Formula; Space group; Case; Method; Remark; Enthalpy of formation [eV per atom]; observed
rutile hafnium(IV) oxide; P42/mnm; -; LDA; -; -4.0; HfO2 (phase not stated): formation enthalpy = -1113 kJ/mol, or -3.845 eV/atom (298 K)
ordered Mg0.75Zn0.25F2; Cmmm; -; PBE; doubtful: it includes the strain energy of another functional's geometry; -3.3; -
Au3Ag2In2Sn3; Pm; -; PBEsol; -; -0.1; -
Pb2CoVO6; Pmm2; -; RPBE; doubtful: it includes the strain energy of another functional's geometry; -1.4; -
SrSn2Sb2; P-3m1; -; SevenNet-l3i5 (machine-learned potential); -; -0.3; -
distrontium rhodate; I4/mmm; -; PBE; -; -2.1; -
NbTiS3Se; P3m1; -; PBE+D3(BJ); -; -1.1; -
In3NSb2; I-4m2; -; PBE; -; 0.2; -
Heusler Ni2MnSn; -; -; PBE; -; -0.2; formation enthalpy = -119 kJ/mol (give or take 0.03, by high-temperature direct reaction calorimetry)
YNbSi2; Pmc21; -; PET-OMAD-S (machine-learned potential); -; -0.7; -
BiSbCl6; -; sheet; PBE+D3(BJ); -; -1.0; -
VSnS3Se; P3m1; -; PBE+D3(BJ); -; -0.6; -
Fe4Co3Ni; Pmm2; -; SevenNet-l3i5 (machine-learned potential); -; -0.1; -
Ti5Al2C3; R-3m; -; PET-OMAD-S (machine-learned potential); -; -0.8; -
BaCdFe4O8; Imm2; -; PBE+U; -; -1.9; -
Ti7C2N5; C2/m; C2/m order with 48% unlike pairs; optB88-vdW; doubtful: it includes the strain energy of another functional's geometry; -1.7; -
SrHfI2; P-3m1; -; LDA; doubtful: it includes the strain energy of another functional's geometry; -0.8; -
VSnS4; Cmmm; -; MS2; doubtful: it includes the strain energy of another functional's geometry; -0.5; -
Zn7SnS4Se4; Cmmm; -; PBEsol; -; -0.5; -
W2VS4Se2; -; sheet; r2SCAN; doubtful: it includes the strain energy of another functional's geometry; -0.8; -
LuAgSn; P-62m; -; PET-OMAD-S (machine-learned potential); -; -0.5; -
Sc3AlB2N6; Amm2; -; r2SCAN+rVV10; doubtful: it includes the strain energy of another functional's geometry; -0.9; -
Tm3Ni8Si4; P63mc; -; PBE; -; -0.7; -
EuCo9Ge2; I41/amd; -; PBE+U; -; -0.1; -
Na2TaNbO6; Fm-3m; -; MACE-MPA-0 (machine-learned potential); -; -2.7; -
SnGe2SiO8; P3; -; PBE; doubtful: it includes the strain energy of another functional's geometry; -1.7; -
NbMoIrAg; Pmm2; -; LDA; -; 0.0; -
MgZnSc4O8; F-43m; -; PBEsol; doubtful: it includes the strain energy of another functional's geometry; -3.2; -
RuCu2Al6; P-3m1; -; PET-OMat-S (machine-learned potential); -; -0.2; -
V2FeSi; Fm-3m; -; PET-OMat-S (machine-learned potential); not the ground state; -0.2; -
ordered Zr0.5Hf0.5N; P4/mmm; -; PW91; doubtful: it includes the strain energy of another functional's geometry; -1.8; -
Ag6STeBr2; C2; -; PBE; -; -0.2; -